Simulation summary

Calculations on InNi2Sb [Pmn21] (uniaxially strained by -0.75% along [010]) with PBE yield a cell volume per atom of 17.1 A^3/atom.
Calculations on B20 cobalt monogermanide [P213] (under 5 GPa) with PBE yield a softest optical mode frequency at q = 0 (negative if unstable) of 140.8 cm^-1.
With LDA, we obtain for Cd3Ni3Se4 [Pm] (at the lattice parameters of Ni3Cd3Te4) a near-Fermi-level density of states (DOS, window half-width ≈ 0.2 eV) of 0.608 states/eV per atom.
With PBEsol, we obtain for BNi4Y [P6/mmm] (+1.2% (10-10) biaxial strain) a cell volume per atom of 12.2 A^3/atom.
Calculations on Mg2Zn3O5 [R3m] (-1% biaxial strain in the (10-10) plane) with MACE-MPA-0 (machine-learned potential) yield a cell volume per atom of 12.2 A^3/atom.
With PET-OMat-S (machine-learned potential), we obtain for Au3Zn [Pm-3m] an aggregate compressional wave velocity VP of 3.059 km/s, a vt (polycrystal) of 1.040 km/s and an elastic-constant Debye temperature TD of 136.5 K.
With GFN1-xTB (tight binding), we obtain for a free-standing 2D crystal of Mo2SSe3 (uniaxially strained by +4% along a shortest lattice vector, transverse dimensions unchanged) (remark: without LO-TO splitting) an ω_max(Γ) of 347 cm^-1.
Calculations on Ga2Sb3Tl [I-4m2] with LDA yield a near-Fermi-level density of states (DOS, window half-width ≈ 0.2 eV) of 0.039 states/eV per atom.
With PET-OMat-S (machine-learned potential), we obtain for Au3FeZr2 [R-3m] (remark: without LO-TO splitting) an ω_max(Γ) of 276 cm^-1.
With PBEsol+U, we obtain for FeAlF5 [Immm] a net magnetization of 0.57 Bohr magnetons per atom.
With r2SCAN, we obtain for CNZr3 [R-3] (uniaxially strained by +0.8% along [0001]) a near-Fermi-level density of states (DOS, window half-width ≈ 0.2 eV) of 0.687 states/eV per atom, a strain energy Es of 0.850 meV/atom and an axial stress under uniaxial loading (tensile positive) of 2.358 GPa.
Calculations on O8W3 [Cmmm] (-0.75% (001) biaxial strain) with PBE yield a maximum first-shell W–neighbour separation r_max of 2.121 angstrom and an out-of-plane strain ε⊥ for the (001) orientation of 0.077 %.
With rSCAN, we obtain for Al5As2P3 [I-4m2] (-1.5% (110) biaxial strain) a cell volume per atom of 21.0 A^3/atom.
Calculations on Al2Ga4N3P3 [Cm] (-3% (100) biaxial strain) with MACE-MPA-0 (machine-learned potential) yield a cell volume per atom of 15.1 A^3/atom.
With PBEsol, we obtain for perovskite-type rubidium niobate [Amm2] (remark: without LO-TO splitting) an ω_max(Γ) of 593 cm^-1.
With HSEsol, we obtain for K2NiAs2 [Cmcm] a calculated lowest direct band-gap energy E_dir of 1.380 eV.
Calculations on C2SiTi [Ima2] with PET-OMAD-S (machine-learned potential) yield a shear modulus (VRH average) of 69.78 GPa, a Young's modulus E in the Hill approximation of 185.6 GPa, a highest Gamma-point phonon wavenumber of the calculated cell of 750.3 cm^-1 and a ΔE vs. R3m order of 14.67 meV/atom.
With MACE-MPA-0 (machine-learned potential), we obtain for AlGaO3 [Cm] (+1.5% (001) biaxial strain) a cell volume per atom of 10.5 A^3/atom.
With r2SCAN, we obtain for O8Si2WZr [Pm] a near-Fermi-level density of states (DOS, window half-width ≈ 0.4 eV) of 0.209 states/eV per atom.
With PBE0, we obtain for AlGaIn2O6 [R3] (under 2.5 GPa) a calculated E_gap of 4.36 eV.
With PBEsol, we obtain for HfO9Pb3TiZr [P3m1] (+1% (0001) biaxial strain) (remark: doubtful) a conduction-band effective mass of 0.49 m₀.
Calculations on Ba2Cu3O7Sc [Pmmm] with PBEsol (remark: doubtful) yield a near-Fermi-level density of states (DOS, window half-width ≈ 0.4 eV) of 0.300 states/eV per atom.
Calculations on AlInO3 [Cm] (-1% (001) biaxial strain) with revPBE+D3 yield a strain energy Es of 1.297 meV/atom and a mean in-plane normal stress in the tension-positive convention of -1.845 GPa.
Calculations on Co3Ge2Hf3Si [P-62m] with PET-OMat-S (machine-learned potential) (remark: without LO-TO splitting) yield an ω_max(Γ) of 330 cm^-1.
With LDA, we obtain for B2 GdRh (under 4 GPa) a spin polarization ratio near the Fermi energy of -7.13 % and a largest single-site spin moment (m_max) of 6.944 μB.
Calculations on AgIn4 [P-6m2] with LDA yield a cell volume per atom of 22.8 A^3/atom.
Calculations on ZnTe (zinc telluride) [F-43m] with PET-OMAD-S (machine-learned potential) yield a shear modulus (VRH average) of 23.11 GPa, a Young's modulus E in the Hill approximation of 59.91 GPa, a c11 of 68.45 GPa, a c12 of 39.31 GPa and a c44 of 31.48 GPa. In the lab, ZnTe (F-43m) shows a shear modulus of 23.4 GPa, a Young's modulus of 60 GPa (polycrystal, 298 K), a C11 of 71.3 GPa (300 K), a C12 of 40.78 GPa (cubic, single crystal, 298 K, constant E) and a C44 of 31.2 GPa (cubic).
With PBE, we obtain for GaZn [P4/mmm] (at the lattice parameters of AgZn) a softest optical mode frequency at q = 0 (negative if unstable) of 133.9 cm^-1.
With PBE, we obtain for BiGe2SbSe4Te [Cm] (-2.4% (100) biaxial strain) a mean in-plane normal stress in the tension-positive convention of -2.002 GPa.
With r2SCAN, we obtain for BInN2 [P3m1] a calculated lowest direct band-gap energy E_dir of 1.186 eV.
With PET-OMat-S (machine-learned potential), we obtain for AlCr4S8 [F-43m] a cell volume per atom of 16.2 A^3/atom.
With PBEsol, we obtain for BaO6SrZr2 [Imm2] (-1% (010) biaxial strain) (remark: doubtful) a hole effective mass (harmonic mean over directions) of 2.366 m₀.